Formula, Space group, Case, Method, Remark, Calculated band gap [eV], experiment
rhombohedral MnB2GeO6, "R-3, No. 148", spins ferromagnetic, HISS, -, 6.3, -
monoclinic Pb2O3, "P2_1/c, No. 14", -, HSE06, -, 2.1, -
hexagonal Pd2Pb, "P6_3/mmc, No. 194", -, r2SCAN-L, -, 0.0, -
beta-CuCNS, "P6_3mc, No. 186", -3% uniaxial strain along [11-20], DD-r2SCANH, -, 4.0, unstrained CuCNS (P63mc): band gap = 3.6 eV
trigonal CuMoF6, "P-3, No. 147", -, WC, -, 0.0, -
SnSb2Te4, R-3m, -, GW (G0W0 from r2SCAN), -, 0.4, -
monoclinic C2H12Ga2N2, "P2_1/c, No. 14", +1.5% shear strain between [001] and [010], DD-r2SCANH, -, 7.8, -
Gd4BiSbS4, P4/mmm, -, HISS, -, 0.0, -
rhombohedral Pb3Si13, "R3m, No. 160", -, PBEsol, -, 0.0, -
orthorhombic CrSiO3, "Pmma, No. 51", on the lattice of ZnSiO3, HSE06, -, 2.9, -
tetragonal CaCuFeGe2, "I-4m2, No. 119", -, PBEsol+SOC, not the ground state, 0.0, -
rhombohedral Zr2Mo2C3, "R-3m, No. 166", -, HISS, -, 0.0, -
triclinic HgInBr4, "P-1, No. 2", -, HSE06+D3(BJ), -, 3.2, -
tetragonal TiAu2In, "P4/mmm, No. 123", -, HSE06, -, 0.0, -
monoclinic Na2AlScTe4, "P2/m, No. 10", -, mBEEF, -, 0.4, -
tetragonal MgGeAs2, "I-42d, No. 122", "+2.4% biaxial strain in the (100) plane, other dimensions held", PBE0-1/3, -, 2.3, -